At the r²SCAN+rVV10 level, MoB-type tungsten monoboride shows a bulk elastic modulus of 367 GPa. When it is measured, the bulk modulus is 381 GPa (powder, radial X-ray diffraction in a diamond anvil cell to 36 GPa).
According to r²SCAN+rVV10, ytterbium titanate in Fd-3m, cubic has a stiffness matrix element C33 of 372 GPa, a stiffness matrix element C44 of 106 GPa and a stiffness matrix element C66 of 106 GPa.
According to r²SCAN0, CsCdAuS2 in Cmme, orthorhombic has a formation energy from the elements of -0.94 eV per atom.
According to HSE06+D3, L12 Pd3Sn in Pm-3m has an a-axis length of 3.930 Å. In the lab, Pd3Sn (Pm-3m) shows a = 3.968 Å (297 K, X-ray diffraction).
At the MS2 level, monticellite (CaMgSiO4) in Pnma shows a stiffness matrix element C33 of 228 GPa, a stiffness matrix element C44 of 62.3 GPa and a stiffness matrix element C66 of 50.8 GPa.
According to rev-vdW-DF2, BiMnO3 in C2/c has a V/N of 12.2 Å^3/atom.
According to r²SCAN+rVV10, K2PdSe10 in Pbam has an a-axis length of 8.320 Å, a cell length b of 16.477 Å and a lattice parameter c of 10.994 Å.
According to DFT (PBEsol), thallium vanadium sulfide in I-43m, cubic has a V/N of 25.8 Å^3/atom. When Tl3VS4 (I-43m) is measured, the volume is 26.41 Å³/atom (diffraction).
At the optB88-vdW level, Ca3Al2Si3O12 garnet shows a bulk elastic modulus of 162 GPa. Experimentally, Ca3Al2Si3O12 (Ia-3d) has a bulk modulus of 168.4 GPa (grossular garnet, 298 K, adiabatic, Brillouin scattering).
According to G0W0@PBE, bismuth oxyselenide in I4/mmm, tetragonal (geometry optimized with r2SCAN) has a theoretical Eg of 1.09 eV.
According to r2SCAN meta-GGA, defect chalcopyrite HgIn2Te4 has a theoretical Eg of 0.97 eV. Experiment gives it a band gap of 0.86 eV.
At the MS2 level, perovskite NaOsO3 shows a bulk elastic modulus of 166 GPa. As measured, it has a bulk modulus of 152 GPa (orthorhombic perovskite, synchrotron XRD compression to 41 GPa).